Computed values

A7 Sb, (0001) surface plane, 7.4 Å thick film
functional: LDA
work function Φ: 4.51 eV
experiment: Sb (R-3m): work function 4.7 eV

Bi3SbTe6 [Cm], two-dimensional crystal, 2 monolayers
functional: r2SCAN
remark: doubtful
ionization potential: 5.06 eV

ZrSi, (010) surface slab, approximately 10 Å thick, with Pd on the outermost Zr sites
functional: PBE
work function Φ: 4.96 eV

ordered AlP0.5As0.25Sb0.25 [Pm], Ge_As, 1 of 4 replaced
functional: PBE
remark: doubtful
ΔE_sub: 1.44 eV

ZrTiSi2 [Pmc21], As substituting for Si (next to 2 Si, 3 Ti and 4 Zr), 1 in 16
functional: r2SCAN
density of states within about 0.4 eV of the Fermi energy: 0.351 states/eV per atom

SrLaGe4 [P6/mmm], (11-20) surface, 6.6 Å film
functional: revPBE
work function Φ: 3.26 eV

SnHgNa2 [F-43m], Va_Sn^0, 32-atom supercell
functional: PBEsol
density of states within about 0.4 eV of the Fermi energy: 0.245 states/eV per atom

VAu4 [I4/m], (110) surface, 9.2 Å film
functional: PBE
magnetic moment per atom: 0.49 μB per atom

ordered Sc0.25In0.5Al0.25N [Cmmm], In_Al^0, 32-atom supercell
functional: PBEsol
average outward breathing displacement of the defect's nearest neighbours: 0.120 Å
maximum atomic displacement in the host lattice: 0.171 Å

NbTaC [P2/m], Va_C^0 (next to 3 Nb and 3 Ta), 24 atoms per supercell, pure elements as reference
functional: PBE
defect formation enthalpy ΔHf: 2.93 eV

LiH [Fm-3m]
functional: MACE-MPA-0 (machine-learned potential)
volume per atom: 8.0 Å3/atom
experiment: volume 8.16 Å³/atom (diffraction)

TiMoN2 [P-3m1]
functional: PBE
remark: doubtful
density of states within about 0.2 eV of the Fermi energy: 0.294 states/eV per atom

cubic ZrP, Va_Zr^0, 32-atom supercell
functional: SCAN
density of states within about 0.4 eV of the Fermi energy: 0.428 states/eV per atom

ordered Ba0.5Sr0.5ZnOS [Amm2], (010) surface plane, 5.8 Å thick film
functional: PET-OMat-S (machine-learned potential)
surface formation energy: 0.65 J/m2

Si5C3SnGe [Cm]
functional: MACE-MPA-0 (machine-learned potential)
volume per atom: 14.7 Å3/atom

Sn2SiGe3 [Imm2], (100) surface, 4.2 Å film, hydrogen-capped
functional: PBEsol
ionization potential: 4.78 eV

CdHg2SeTe2 [P3m1], neutral Hg interstitial, 24-atom cell
functional: PBEsol
maximum atomic displacement in the host lattice: 0.345 Å

CsRbW4O12 [F-43m]
functional: PET-OMAD-S (machine-learned potential)
volume per atom: 15.4 Å3/atom

Al2TiRu3 [P-3m1]
functional: PBEsol
volume per atom: 13.5 Å3/atom

ordered Ge0.25Si0.75O2 [Cmmm], P_O (site 1 of 3), 1 of 16 replaced
functional: rVV10
remark: doubtful: it includes the strain energy of another functional's geometry
ΔE_sub: 8.27 eV

rock-salt YS [Fm-3m], neutral N interstitial, 32-atom cell
functional: PBE
density of states within about 0.4 eV of the Fermi energy: 0.417 states/eV per atom

In2TeSe [Pmn21], sheet, 1 layer
functional: LDA
electron affinity χ: 4.47 eV

LiBaBi [P-62m], (10-10) surface, 14.5 Å film
functional: revTPSS
electron affinity χ: 2.01 eV

Hf2Nb3WN6 [P3m1]
functional: PBE
density of states within about 0.4 eV of the Fermi energy: 0.320 states/eV per atom

AuSb2 [Pa-3], (001) surface, 6.8 Å film
functional: MACE-MPA-0 (machine-learned potential)
surface formation energy: 0.36 J/m2

Bi2Mg2Ca [P-3m1], (11-20) surface plane, 9.5 Å thick film
functional: r2SCAN
computed band gap Eg: 1.05 eV

MoW2S6 [Cm], two-dimensional crystal, 2 monolayers
functional: PBE+D3(BJ)
cleaving energy: 0.56 J/m2

BaCd2Sb2 [P-3m1]
functional: PBE+D3(BJ)
density of states within about 0.4 eV of the Fermi energy: 0.044 states/eV per atom

GeSb2Se2Te2, Va_Te^0 (3-fold site) in a sheet, 28-atom supercell
functional: r2SCAN
thickness t measured between outermost atomic centres: 10.86 Å
average outward breathing displacement of the defect's nearest neighbours: -0.162 Å
maximum atomic displacement in the host lattice: 0.399 Å

Ta3CN2 [Amm2], (010) surface plane, 13.7 Å thick film
functional: PET-OMat-S (machine-learned potential)
surface formation energy: 2.75 J/m2

Mo3PtTe5Se3 [Pm]
functional: rVV10
computed band gap Eg: 0.00 eV

Ga2NAs [P3m1]
functional: PBEsol
lattice parameter a: 3.586 Å
lattice parameter c: 11.90 Å
density: 5.720 g/cm^3
mean distance to the closest neighbouring atom: 2.114 Å
shortest interatomic distance: 1.947 Å